Q: What does PET-OMAD-S (machine-learned potential) give for KAg3Cl4 (Pm-3m)?
A: The arithmetic mean of the Voigt and Reuss shear moduli is 10.52 GPa, the polycrystalline Young's modulus (Hill) is 29.14 GPa, the highest Γ-point phonon frequency of the simulation cell is 286.3 cm-1, the Poisson's ratio (Hill) is 0.386, the polycrystalline longitudinal sound velocity is 3.462 km s⁻¹ and the polycrystalline transverse sound velocity is 1.493 km s⁻¹.

Q: What does PET-OMAD-S (machine-learned potential) give for anti-CdI2-type Ta2C?
A: The arithmetic mean of the Voigt and Reuss shear moduli is 110.0 GPa, the polycrystalline Young's modulus (Hill) is 284.9 GPa, the single-crystal elastic constant C11 is 422.5 GPa, the single-crystal elastic constant C12 is 117.2 GPa, the single-crystal elastic constant C13 is 148.5 GPa and the single-crystal elastic constant C33 is 418.0 GPa.

Q: What does PET-OMAD-S (machine-learned potential) give for InN (indium nitride) (Cmc2_1, no. 36)?
A: The arithmetic mean of the Voigt and Reuss shear moduli is 48.51 GPa, the polycrystalline Young's modulus (Hill) is 129.3 GPa, the single-crystal elastic constant C11 is 198.3 GPa, the single-crystal elastic constant C12 is 102.5 GPa, the single-crystal elastic constant C13 is 86.64 GPa and the single-crystal elastic constant C33 is 214.1 GPa.

Task: estimate the PET-OMAD-S (machine-learned potential) result for chalcopyrite GaAlN2.
Answer: arithmetic mean of the Voigt and Reuss shear moduli 106.7 GPa, polycrystalline Young's modulus (Hill) 269.2 GPa, single-crystal elastic constant C11 271.7 GPa, single-crystal elastic constant C12 145.4 GPa, single-crystal elastic constant C13 145.3 GPa and single-crystal elastic constant C33 275.2 GPa

Task: estimate the PET-OMAD-S (machine-learned potential) result for Cu4I3Br (P-43m, no. 215).
Answer: arithmetic mean of the Voigt and Reuss shear moduli 15.36 GPa, polycrystalline Young's modulus (Hill) 41.73 GPa, highest Γ-point phonon frequency of the simulation cell 158.2 cm-1, mixing enthalpy with respect to F-43m CuBr and F-43m CuI 5.976 meV/atom, Poisson's ratio (Hill) 0.359 and polycrystalline longitudinal sound velocity 3.443 km s⁻¹

Q: What does GGA-PBEsol give for rutile-type SiO2?
A: The arithmetic mean of the Voigt and Reuss shear moduli is 213.6 GPa, the polycrystalline Young's modulus (Hill) is 516.1 GPa, the single-crystal elastic constant C11 is 426.8 GPa, the single-crystal elastic constant C12 is 200.5 GPa and the single-crystal elastic constant C13 is 184.4 GPa.
Measurements on SiO2 (P42/mnm) find a shear modulus of 220.3 GPa (stishovite), a Young's modulus of 531 GPa (ultrasonic sound velocities), a C11 of 453 GPa (stishovite (rutile structure), 298 K), a C12 of 199 GPa (single crystal, Brillouin scattering) and a C13 of 203 GPa (stishovite (rutile structure), 298 K).

Task: estimate the PET-OMAD-S (machine-learned potential) result for Ta2VN3 (tantalum vanadium nitride) (P-6m2, no. 187).
Answer: arithmetic mean of the Voigt and Reuss shear moduli 211.8 GPa, polycrystalline Young's modulus (Hill) 519.0 GPa, single-crystal elastic constant C11 578.5 GPa, single-crystal elastic constant C12 168.1 GPa, single-crystal elastic constant C13 153.1 GPa and single-crystal elastic constant C33 743.1 GPa

Task: estimate the GGA-PBEsol result for scheelite SrWO4 (I41/a).
Answer: arithmetic mean of the Voigt and Reuss shear moduli 31.78 GPa, polycrystalline Young's modulus (Hill) 83.05 GPa, single-crystal elastic constant C11 119.9 GPa, single-crystal elastic constant C12 64.72 GPa and single-crystal elastic constant C13 44.21 GPa

Q: What does PET-MAD-S 1.6 (machine-learned potential) give for GaAl2P2As (I-4m2, no. 119)?
A: The arithmetic mean of the Voigt and Reuss shear moduli is 45.48 GPa, the polycrystalline Young's modulus (Hill) is 113.3 GPa, the single-crystal elastic constant C11 is 143.8 GPa, the single-crystal elastic constant C12 is 24.67 GPa, the single-crystal elastic constant C13 is 53.96 GPa and the single-crystal elastic constant C33 is 115.2 GPa.

Q: What does PET-OMAD-S (machine-learned potential) give for CaCd2Sb2 (calcium cadmium antimonide) (P-3m1, no. 164)?
A: The arithmetic mean of the Voigt and Reuss shear moduli is 18.28 GPa, the polycrystalline Young's modulus (Hill) is 48.13 GPa, the single-crystal elastic constant C11 is 82.20 GPa, the single-crystal elastic constant C12 is 35.02 GPa, the single-crystal elastic constant C13 is 24.12 GPa and the single-crystal elastic constant C33 is 66.57 GPa.

Q: What does SevenNet-0 (machine-learned potential) give for TaMoC2 (tantalum molybdenum carbide) (P-3m1, no. 164)?
A: The arithmetic mean of the Voigt and Reuss shear moduli is 113.3 GPa, the polycrystalline Young's modulus (Hill) is 302.3 GPa, the single-crystal elastic constant C11 is 410.3 GPa, the single-crystal elastic constant C12 is 205.2 GPa, the single-crystal elastic constant C13 is 241.2 GPa and the single-crystal elastic constant C33 is 582.7 GPa.

Task: estimate the GGA-PBEsol result for KYS2 (potassium yttrium sulfide) (R-3m, no. 166) (-0.75% biaxial strain in the (0001) plane).
Answer: arithmetic mean of the Voigt and Reuss shear moduli 30.77 GPa, polycrystalline Young's modulus (Hill) 76.39 GPa, single-crystal elastic constant C11 100.1 GPa, single-crystal elastic constant C12 27.80 GPa and single-crystal elastic constant C13 27.11 GPa